Ta3Ru (space group Fm-3m) | PBEsol | volume per atom: 16.3 Å³/atom
In<sub>4</sub>Al<sub>3</sub>P<sub>6</sub>Bi (space group No. 8) | r2SCAN (remark: doubtful) | low-frequency dielectric constant: 12.6
SrLuPt<sub>2</sub>Ga<sub>2</sub> (space group No. 164) | MACE-MPA-0 (machine-learned potential) | ΔE<sub>f</sub>: -1.00 eV/atom
Mg<sub>2</sub>CdSc<sub>6</sub>Hg<sub>3</sub> (space group No. 65) | PET-OMat-S (machine-learned potential) | volume per atom: 22.2 Å³/atom
B2 RuAl (space group Pm-3m), -0.5% biaxial strain in the (110) plane | LDA | volume per atom: 12.9 Å³/atom [experiment: unstrained RuAl (Pm-3m): volume = 13.39 Å³/atom (diffraction)]
Hf<sub>2</sub>TaNbS<sub>4</sub>Se<sub>4</sub> (space group No. 12) | rVV10 | B<sub>0</sub>: 41 GPa
Co<sub>2</sub>SbAsS<sub>2</sub> (space group No. 4), +3% [001] uniaxial strain | PET-OMat-S+D3(BJ) (machine-learned potential) | strain energy: 10.81 meV per atom | axial stress under uniaxial loading (tensile positive): 7.514 GPa
Cu2ZnGeTe4 (space group I-42m), -1.5% uniaxial strain along [110] | r2SCAN (remark: without LO-TO splitting) | highest-frequency Γ mode without LO–TO splitting: 225 cm-1
Pd<sub>3</sub>In (space group No. 221), +2% [001] uniaxial strain, lateral dimensions fixed | PBEsol (remark: without LO-TO splitting) | highest-frequency Γ mode without LO–TO splitting: 196 cm-1
K2CuCl (space group Cmcm) | LDA | volume per atom: 29.3 Å³/atom
In<sub>2</sub>ZrF<sub>6</sub> (space group No. 12) | SCAN+rVV10 | calculated bandgap: 2.98 eV
disilicon dinitride oxide (Si<sub>2</sub>N<sub>2</sub>O) (space group No. 36) | PBEsol | ΔE<sub>f</sub>: -1.77 eV/atom [experiment: formation enthalpy = -888 kJ/mol (powder, 298.15 K, Knudsen-cell mass spectrometry)]
Hf2NbN3 (space group Immm) | PET-MAD-S 1.6 (machine-learned potential) (remark: without LO-TO splitting) | highest-frequency Γ mode without LO–TO splitting: 528 cm-1
AlIrF<sub>6</sub> (space group No. 148) | mBEEF | CBM effective mass: 3.08 m0
Cu2In2STeSe2 (space group C2) | r2SCAN | volume per atom: 25.0 Å³/atom
ordered Si<sub>0.5</sub>Ge<sub>0.5</sub>O<sub>2</sub> (space group No. 9) | PBEsol (remark: without LO-TO splitting) | highest-frequency Γ mode without LO–TO splitting: 1083 cm-1
Ca<sub>2</sub>In<sub>3</sub>GaTe<sub>8</sub> (space group No. 6) | r2SCAN | volume per atom: 34.2 Å³/atom
Rb2SiGeH6 (space group Pm) | PBEsol+D3 | volume per atom: 17.0 Å³/atom
MgCdC<sub>2</sub>N<sub>4</sub> (space group No. 166), superlattice period 1 + 1 | LDA | CBM effective mass: 0.86 m0
BeZn<sub>4</sub>Se<sub>5</sub> (space group No. 160) | PBE0+SOC | calculated bandgap: 3.25 eV
TiV<sub>2</sub>CN<sub>2</sub> (space group No. 8) | HSE06 | DOS within ~0.2 eV of E<sub>F</sub>: 0.234 states/eV per atom
La2Au (space group Fm-3m) | HSE06 | DOS within ~0.2 eV of E<sub>F</sub>: 1.214 states/eV per atom
MgRuGa (space group Cmcm) | HSEsol | volume per atom: 15.3 Å³/atom
strontium carbonate (SrCO<sub>3</sub>) (space group No. 44) | PBEsol | B<sub>0</sub>: 63 GPa [experiment: SrCO3 (strontianite, Pnma): bulk modulus = 58 GPa (isothermal, pressure derivative assumed 4, DAC compression)]